First-principles data

We ran SevenNet-l3i5 (machine-learned potential) on TiCo5In2N2 (I4/mmm, #139) and found that its volume is 12 Å³ per atom.
Experiment gives Ni3Fe (Pm-3m) a volume of 11.14 Å³/atom (diffraction). When Ni3Fe (Pmmn, #59) is calculated with PET-OMat-S (machine-learned potential), the volume is 11 Å³ per atom.
When half-Heusler ScPdSb is calculated with MACE-MPA-0 (machine-learned potential), the volume is 22 Å³ per atom.
When Cs2SrPbF6 (Fm-3m, #225) is calculated with DFT-PBEsol, the volume is 22 Å³ per atom.
Experimentally, AgInS2 (R-3m) has a volume of 19.76 Å³/atom (diffraction). We ran DFT-PBEsol on AgInS2 (P3m1) and found that its volume is 24 Å³ per atom.
When Al5CuNi4 (C2/m, #12) is calculated with DFT-PBEsol, the volume is 13 Å³ per atom.
We ran LDA+U on Ca2PbTiO6 (I4/m, #87) and found that its volume is 12 Å³ per atom.
When InAl2P3 (P3m1, #156) is calculated with DFT-PBEsol, the volume is 22 Å³ per atom.
When SnGeO4 (P21/c) is calculated with rigid-ion Morse (force field), the volume is 11 Å³ per atom.
Experimentally, La3NbO7 (Cmcm) has a volume of 15.01 Å³/atom (diffraction). We ran SevenNet-0+D3(BJ) (machine-learned potential) on La3NbO7 (Cmcm, #63) and found that its volume is 15 Å³ per atom.
When SnGe2SiO8 (Pm, #6) is calculated with MACE-MPA-0 (machine-learned potential), the volume is 10 Å³ per atom.
Experiment gives TiB (Pnma) a volume of 10.67 Å³/atom (diffraction). We ran DFT (LDA) on B27-TiB and found that its volume is 10 Å³ per atom.
When BaSr3 (Fm-3m) is calculated with DFT-r2SCAN, the volume is 58 Å³ per atom.
We ran DFT-PBEsol on RuCuAl4 (I422, #97) and found that its volume is 15 Å³ per atom.
When HfTiO4 (Pc) is calculated with DFT-PBEsol, the volume is 11 Å³ per atom.
When AgCoAlO3 (Imm2, #44) is calculated with DFT-PBE (remark: not the ground state), the volume is 11 Å³ per atom.